DFT results

HSE06 run on Cu2In3O6Ti (C2/m) (remark: doubtful) finished: volume = 14.3 Å³ per atom
HSE06 run on Al2NbO8Ta (P-1) finished: calculated smallest direct gap = 4.878 eV
revTPSS run on ordered TiSi1.25Ge0.75 (Cm), at the lattice parameters of Zr4Si5Ge3 finished: density of states within about 0.4 eV of the Fermi level = 0.435 states/eV per atom
r²SCAN+D4 run on hexalithium uranate (R-3m) finished: volume = 11.3 Å³ per atom [measured: volume 11.35 Å³/atom (diffraction)]
mBJ run on GeLi8O8Sn (Amm2), sheared by +3% between the [010] and [001] axes finished: mean electron effective mass = 0.78 electron masses
r²SCAN+D4 run on C38H52N2Se2 (P-1) finished: hole mass (harmonic mean over directions) = 1.862 m_e
r²SCAN run on CuAl2-type dichromium boride, +2% (001) biaxial strain finished: calculated band gap = 0.00 eV [measured: unstrained Cr2B (tetragonal, I4/mcm): band gap 0 eV (metallic, no gap)]
SOGGA run on CoMn2Zn (F-43m) (remark: not the ground state) finished: lowest optical phonon at the zone centre (negative if imaginary) = 186.1 cm⁻¹
GGA-PBEsol run on Pd3S (Cmcm), under uniaxial strain of +1.5% in the [100] direction finished: density of states within about 0.2 eV of the Fermi level = 0.401 states/eV per atom, energy relative to the unstrained cell = 1.276 meV/atom, uniaxial stress, positive in tension = 1.646 GPa
LAK run on C6Hf5V (C2/m) finished: formation energy = -0.92 eV per atom
LMBJ run on manganous chloride (P4/nbm) finished: largest spin moment on one atom = 4.535 μB
SevenNet-l3i5 (machine-learned potential) run on Ga2GeNa2Sn (P-6m2) finished: lowest optical phonon at the zone centre (negative if imaginary) = -108.9 cm⁻¹